Crystal & Symmetry & Case & Theory & Mean atomic volume [Å^3/atom] & experiment \\
\hline
cubic SnAu$_4$Mg & F-43m & - & GGA-PBE & 21 & - \\
karrooite (Ti$_2$MgO$_5$) & - & -1% (001) biaxial strain & SevenNet-l3i5 (machine-learned potential) & 12 & unstrained Ti2MgO5 (Cmcm): volume = 11.37 Å³/atom (diffraction) \\
monoclinic NbAs$_2$ & C2/m & - & PET-OMat-S (machine-learned potential) & 19 & volume = 18.01 Å³/atom (295 K, diffraction) \\
hexagonal MoTaNb$_2$P$_4$ & P-6m2 & - & MACE-MPA-0 (machine-learned potential) & 15 & - \\
orthorhombic As$_2$O$_3$ & Fdd2 & - & r²SCAN & 18 & As2O3 (P21/c): volume = 16.56 Å³/atom (diffraction) \\
rock-salt NaH & - & -0.5% (001) biaxial strain & SevenNet-0 (machine-learned potential) & 14 & unstrained NaH (Fm-3m): volume = 14.53 Å³/atom (diffraction) \\
trigonal ZnMg$_2$O$_3$ & P-3m1 & - & GGA-PBEsol & 11 & - \\
orthorhombic ReMoS$_2$Te$_2$ & Imm2 & +2% (010) biaxial strain & r²SCAN & 23 & - \\
monoclinic MnMgTe$_2$ & Cm & uniaxial strain ∥ [001]: +2.25% & GGA-PBEsol & 32 & - \\
hexagonal ordered ZnBr$_{1.5}$I$_{0.5}$ & P-6m2 & - & PET-MAD-S 1.6 (machine-learned potential) & 30 & - \\
SnGe2SiO8 & P2/m & -1% biaxial strain in the (001) plane & rigid-ion Morse (force field) & 10 & - \\
orthorhombic VGaS$_4$ & Cmcm & +1.6% (001) biaxial strain & PET-OMAD-S (machine-learned potential) & 21 & - \\
trigonal ZnS & P3m1 & uniaxial strain ∥ [1-100]: +0.8% & r²SCAN & 20 & unstrained ZnS (16-layer polytype, P63mc): volume = 19.78 Å³/atom (diffraction) \\
tetragonal FeSrNO$_2$ & P4/mmm & at p = 7.5 GPa & SevenNet-l3i5 (machine-learned potential) & 11 & - \\
cubic LaAlO3 & Pm-3m & - & LDA & 10 & volume = 11.08 Å³/atom (diffraction) \\
tetragonal ZnFeMn$_2$C & P4/mmm & uniaxial strain ∥ [001]: +0.8% & GGA-PBE & 11 & - \\
cubic Ni$_4$N & Pm-3m & +1% (110) biaxial strain & LDA & 10 & - \\
Zn4ZrP2As2 & P4/mmm & - & MACE-MPA-0 (machine-learned potential) & 20 & - \\
rhombohedral PdIrRu$_2$Si$_8$ & R3m & at p = 6 GPa & PET-OMAD-S (machine-learned potential) & 15 & - \\
hexagonal GaN & - & - & PET-OMAD-S (machine-learned potential) & 11 & volume = 11.52 Å³/atom (diffraction) \\
rhombohedral Li$_7$AgO$_4$ & R-3m & - & GGA-PBE & 13 & - \\
tetragonal LiBPbO$_4$ & I-4 & - & SevenNet-0 (machine-learned potential) & 12 & - \\
monoclinic ordered W$_{0.5}$Mo$_{1.5}$N & C2/m & - & SevenNet-l3i5 (machine-learned potential) & 12 & - \\
rhombohedral NiPtK$_4$ & R-3m & uniaxial strain ∥ [1-100]: +1% & PET-OMat-S (machine-learned potential) & 38 & - \\